Simulation summary

crystal  symmetry  case  measured  functional  result
ordered Mg0.75Zn0.25S0.5Te0.5  R3m, no. 160  -  -  DFT-r2SCAN  hole effective mass (harmonic mean over directions) 0.372 mₑ
Mo3SnS7Te  P3m1, no. 156  -  -  SCAN+rVV10  theoretical band-gap energy 0.00 eV
rhombohedral BaTiO3  -  under uniaxial strain of -0.8% in the [1-100] direction  unstrained BaTiO3 (P4mm): thermal conductivity = 6 W/(m K) (300 K), thermal conductivity = 3.9 W/(m K) (single crystal, in the basal plane, 295 K, frequency-domain thermoreflectance), thermal conductivity = 2.6 W/(m K) (single crystal, along c, 295 K, frequency-domain thermoreflectance)  DFT-r2SCAN  min. optical phonon freq. at Γ (imag. as negative) 109.7 cm^-1; orientation-averaged phonon thermal conductivity at room temperature 5.687 W/m·K; 300 K lattice thermal conductivity (LTC) transverse to the c axis 6.085 W/m·K; κL along the c axis at room temperature 4.891 W/m·K; directionally averaged lattice thermal conductivity at room temperature without isotope scattering 5.708 W/m·K
Zr3In3Al2  P-62m  on the lattice of Ti3In3Al2  -  DFT-HSE06  theoretical band-gap energy 0.00 eV